Simulation summary

formula	space group	case	theory	remark	result	experiment
Al3 Pu2 Si4(110) slab	No. 64	-	r²SCAN	-	surface energy per unit area 1.08 J/m^2	-
As1 S2 Sc4	No. 62	-	r²SCAN	-	surface energy weighted by Wulff facet area fractions 1.106 J/m^2; Wulff shape flatness 1.04; equilibrium crystal shape (ECS) elongation 1.1; sphericity (Wulff construction) 0.96; energy of formation for a particle 5 nanometres in size -1.510 eV per atom	-
Cl1 Re3 Se4	No. 2	-	r²SCAN+rVV10	-	crystallographic density D_x 8.49 g cm⁻³; formation energy with respect to competing phases -35 meV atom⁻¹; cohesive energy per atom 5.09 eV per atom	-
Ag1 Al1 Be2 Te4	No. 82	-	HSE	-	calculated smallest direct band-gap energy E_g,dir 2.36 eV	-
Ag1 S2 Yb1(100) slab	No. 141	-	r²SCAN+rVV10	-	work function 4.94 eV	-
Ge2 Te3(10-13) slab	No. 162	-	r²SCAN	-	work function 4.90 eV	-
CdNb2O6	Pbcn	(010) surface	the study of adsorption in HSE06 (starting from r²SCAN's structures)	-	hybrid-DFT (HSE06) adsorption energy for *O 2.98 eV	-
ScMoO2	C2/c	-	r²SCAN+U+rVV10	-	cell volume per atom 13.8 Å³/atom	-
Cu1 Dy3 Se7 Sn1(11-22) slab	No. 173	-	r²SCAN+rVV10	may be polar	surface energy per unit area 0.77 J/m^2	-
Bi2Zr2O7	Fd-3m	-	HSE	-	calculated band gap E_g 4.03 eV	Bi2Zr2O7 (defect fluorite, Fm-3m): band gap = 2.27 eV (powder, UV-Vis-NIR diffuse reflectance)
Co9 Cu3 O16	No. 21	-	r²SCAN	the magnetic order is undecided	maximum local magnetic moment 2.33 μB; saturation magnetization 0.00 T; abs((N_↑ − N_↓)/(N_↑ + N_↓)) at E_F 69 %; energy gain of the FM state over the most stable alternative spin configuration -6 meV per magnetic atom	-
La2Ni2Ge	Immm	compare: mixture	PBEsol against the same mixture relaxed again	-	formation energy with respect to competing phases (PBEsol) -8 meV atom⁻¹	-
lithium metazirconate (Li2ZrO3)	No. 15	-	r²SCAN+rVV10	-	net magnetic moment μ 0.00 Bohr magnetons per atom	-
Gd3 Te4	No. 220	-	r²SCAN	the magnetic order is undecided	net magnetic moment μ 0.00 Bohr magnetons per atom	-
Ga3 Ni4 Si1(10-11) slab	No. 146	-	r²SCAN	on the second side of (10−11), next to Ga and Ni	adsorption energy ΔE_ads of H2 dissociated into neighboring fragments, calculated with r2SCAN -0.16 eV	-
O3 Rb2 V1	No. 64	-	r²SCAN+U	-	net magnetic moment μ 0.00 Bohr magnetons per atom	-
Bi1 Ca1 Li1	No. 62	-	the study of doping limits (r²SCAN, against HSE06's band edges)	-	n-type doping limit (E_CBM − E_F) -0.235 eV; lowest Fermi level attainable by p-type doping, referenced to the VBM -1.04 eV	-
Co1 Si4	No. 139	N interstitial (N_i)	r²SCAN	-	N binding energy (one added atom) -0.36 eV; effective volume of one added nitrogen atom 6.5 Å3; change in the cell's net magnetic moment due to a single nitrogen interstitial 0.00 μB	-
Co2 Ni3	No. 166	-	r²SCAN	-	net magnetic moment μ 1.17 Bohr magnetons per atom	-
As2 Ba1 Ca2 O8	No. 148	-	r²SCAN+rVV10	-	E_form -2.55 eV per atom	-
Zr5Ga6	Cmmm	-	r²SCAN	-	crystallographic density D_x 6.99 g cm⁻³; formation energy with respect to competing phases 22 meV atom⁻¹; cohesive energy per atom 4.82 eV per atom; N(E_F) 0.51 per eV per atom	-
O4 Os1 Zn1	No. 65	-	r²SCAN	-	cell volume per atom 10.8 Å³/atom	-
Fe1 I4 Li2	No. 111	-	HSE	-	calculated smallest direct band-gap energy E_g,dir 3.38 eV	-
Al1 Hf1 Pt1	No. 190	-	r²SCAN	-	crystallographic density D_x 12.77 g cm⁻³; formation energy with respect to competing phases -77 meV atom⁻¹; cohesive energy per atom 6.33 eV per atom; N(E_F) 0.56 per eV per atom	-
SrGeTeO6	P312	-	r²SCAN+rVV10	-	E_form -2.04 eV per atom	-
Ca1 Ni1 O8 Pd3	No. 166	-	r²SCAN	-	net magnetic moment μ 0.00 Bohr magnetons per atom	-
Ag3 Ca4 Sn1	No. 6	-	r²SCAN	-	crystallographic density D_x 4.53 g cm⁻³; formation energy with respect to competing phases 52 meV atom⁻¹; cohesive energy per atom 2.94 eV per atom; N(E_F) 0.43 per eV per atom	-
La2Pt4AlSi3	P-4m2	(100) surface	r²SCAN	-	surface energy per unit area 1.33 J/m^2	-
Ag8 Cd3 Ge4 Se4 Te12 Zr1(010) slab	No. 8	-	r²SCAN+rVV10	-	work function 5.08 eV	-
Ca3Zr2O7	Cmcm	-	HSE	-	calculated smallest direct band-gap energy E_g,dir 5.04 eV; calculated E_g (with SOC) 5.04 eV	-
Hf3 Pb1(001) slab	No. 139	-	r²SCAN	-	surface energy per unit area 1.55 J/m^2	-
Er1 Pd2 Si2	No. 139	-	r²SCAN	-	bulk modulus 146 GPa	-